First-principles data

r2SCAN gives Mn3Co2Pt3Ni4 (P2/m) a near-Fermi-level density of states (DOS, window half-width ≈ 0.4 eV) of 0.766 states/eV per atom, a spin polarization near EF of -43.38 % and a maximum local spin moment of 3.726 μ_B.
HSE06 gives Ni6CuAgGa4 (I4/mmm) a near-Fermi-level density of states (DOS, window half-width ≈ 0.4 eV) of 0.327 states/eV per atom.
PBEsol gives FeAu2In (Pmmm) (uniaxially strained by -1.5% along [100]) a near-Fermi-level density of states (DOS, window half-width ≈ 0.4 eV) of 0.704 states/eV per atom, a maximum local spin moment of 2.662 μ_B, a strain energy per atom of 0.987 meV atom⁻¹ and a tension-positive uniaxial stress of -1.179 GPa.
r2SCAN gives Ag3Rh3Ir6Al4 (Cm) a near-Fermi-level density of states (DOS, window half-width ≈ 0.4 eV) of 0.810 states/eV per atom, a modulus of rigidity (Hill average) of 72.52 GPa, a Hill-averaged Young's modulus of 195.8 GPa, a Poisson's ratio νH in the Hill approximation of 0.350, a polycrystalline P-wave velocity of 4.827 km/s and a transverse sound velocity vt of the polycrystalline aggregate of 2.317 km/s.
rev-vdW-DF2 gives TiSn2Pt2Te10 (P3m1) a near-Fermi-level density of states (DOS, window half-width ≈ 0.4 eV) of 0.538 states/eV per atom.
HSE06 gives UPt2In (I4/mmm) (+2% biaxial strain in the (001) plane) a near-Fermi-level density of states (DOS, window half-width ≈ 0.4 eV) of 0.522 states/eV per atom and a maximum local spin moment of 1.935 μ_B.
Measurements on USb2 (P4/nmm) find an ordered moment of 1.9 μB (single crystal, for U, elastic neutron scattering). r2SCAN predicts that USb2 (P4/nmm) has a near-Fermi-level density of states (DOS, window half-width ≈ 0.4 eV) of 0.871 states/eV per atom and a maximum local spin moment of 2.117 μ_B.
r²SCAN+rVV10 gives Sr3FeNb2O9 (P-3m1) a near-Fermi-level density of states (DOS, window half-width ≈ 0.4 eV) of 0.157 states/eV per atom, a spin polarization near EF of -96.00 % and a maximum local spin moment of 3.780 μ_B.